DFT results

Measurements on SnSe (Pnma) find a smallest direct gap of 1.3 eV. According to HSE06@PBE, alpha-stannous selenide (Pnma) has a theoretical Eg^dir of 1.115 eV.
According to LDA (VWN), L12 FePd3(111) surface (4.5 Å film) has a net magnetic moment μ of 1.0 Bohr magnetons per atom.
Measurements on In0.5Ga0.5N (alloy, wurtzite, P63mc) find a band gap of 1.75 eV (film, 295 K, optical absorption). According to HSE06@PBE, a neutral gallium vacancy in GaInN2 (Pmc2_1) (32-atom cell) has a theoretical maximum gap around the Fermi energy of 0.618 eV, a theoretical energy separation between the highest filled and lowest empty states of 0.618 eV, a net spin magnetic moment per cell of 3 μB and a highest spin moment of any atom of 0.237 μB.
At the DFT-PBE level, the (10-10) facet of tungsten monocarbide (WC) (P6_3/mmc) (12.6 Å film) shows a mean nearest-neighbor separation of 2.173 Å, a film thickness t from the outermost nuclear positions of 11.32 Å and a shortest nearest-neighbor distance of 2.111 Å.
According to DFT-PBE, Ga substituting for Sn in SnGeSiN4 (Cc) (1 in 4) (remark: doubtful: it includes the strain energy of another functional's geometry) has a ΔE_sub of -0.2 eV.
According to PBE+D3(BJ), a 2D slab of tungsten(IV) sulfide (WS2) (P6_3/mmc) (3 layers) has an electron band mass of 0.56 m0.
When RuTe2 (Pa-3) is measured, the volume is 21.75 Å³/atom (diffraction). According to PET-MAD-S 1.6 (machine-learned potential), cubic ruthenium ditelluride has a mean atomic volume of 22 Å3/atom.
At the revTPSS level, rock-salt zirconium(III) nitride shows a DOS near EF (about ±0.4 eV) of 0.332 states/eV per atom.
At the DFT-PBE level, CuPt-ordered GaAlAs2(11-20) surface (6.1 Å film) shows a mean nearest-neighbor separation of 2.475 Å, a film thickness t from the outermost nuclear positions of 4.554 Å and a shortest nearest-neighbor distance of 2.457 Å.
According to RPBE, GaAlHf4 (I422) has a DOS near EF (about ±0.4 eV) of 0.953 states/eV per atom.
According to DFT-r2SCAN, Bi2SeSI2 (Pmc2_1) has a theoretical band gap of 1.9 eV.
At the DFT-PBEsol level, chalcopyrite magnesium silicon diphosphide(110) surface (12.2 Å film) shows a surface energy per unit area of 0.9 J m⁻².
According to SCAN, MoWP2As2 (P1) has a DOS near EF (about ±0.4 eV) of 0.179 states/eV per atom.
According to DFT-PBEsol, the (010) surface of TaVO5 (P21/m) (9.3 Å film) has an electron affinity χ of 5.2 eV.
According to DFT-HSE06, a neutral Si vacancy (site 3 of 5) in SnSi5C6 (P3m1) (48-atom cell) (remark: doubtful) has a theoretical maximum gap around the Fermi energy of 0.760 eV.
At the HSE03 level, Al5P3As2(11-20) surface (R3m) (4.0 Å film) shows a theoretical Eg^dir of 2.720 eV.